Computed values

## rhombohedral SnPb4Te5 [#166]
DFT (LDA) results
cell volume per atom: 31.8 A^3/atom

## tetragonal Mg2SeS [#129], 4/4 SL
DFT-PBEsol results
cell volume per atom: 18.8 A^3/atom

## 1T-TiSe2 [#164], uniaxial strain ∥ [11-20]: +2.4%
r2SCAN+D3(BJ) results
cell volume per atom: 22.0 A^3/atom
experiment: unstrained TiSe2 (P-3m1): volume = 21.80 Å³/atom (diffraction)

## Zn3Se2Te [Imm2], -3% biaxial strain in the (001) plane
DFT (r2SCAN) results
cell volume per atom: 23.9 A^3/atom

## tetragonal MgCa2NP [#123]
MS1 results
cell volume per atom: 19.0 A^3/atom

## orthorhombic CrB4 [#58]
PET-OMat-S (machine-learned potential) results
cell volume per atom: 7.4 A^3/atom
experiment: CrB4 (Immm): volume = 7.48 Å³/atom (293 K, diffraction)

## hexagonal Ta4Sr2PbBa5O18 [#174]
hybrid DFT (HSE06) results
cell volume per atom: 16.4 A^3/atom

## orthorhombic Sn2CuAuNi4 [#38]
DFT (r2SCAN) results
cell volume per atom: 13.8 A^3/atom

## Cr4N [Cmmm]
hybrid DFT (HSE06) results
remark: doubtful: it relaxed to a cell whose proportions differ from the given one's by over 8%
cell volume per atom: 10.2 A^3/atom

## tetragonal Al2ZrSi [#139]
SevenNet-l3i5 (machine-learned potential) results
cell volume per atom: 17.0 A^3/atom

## orthorhombic ZnNiY2Si2 [#25], external pressure of 7.5 GPa
hybrid DFT (HSE06) results
remark: doubtful: the cell's symmetry or starting geometry may have kept it from a lower structure
cell volume per atom: 17.7 A^3/atom

## orthorhombic Zn2CdCaS4 [#38]
PET-MAD-S 1.6 (machine-learned potential) results
cell volume per atom: 23.5 A^3/atom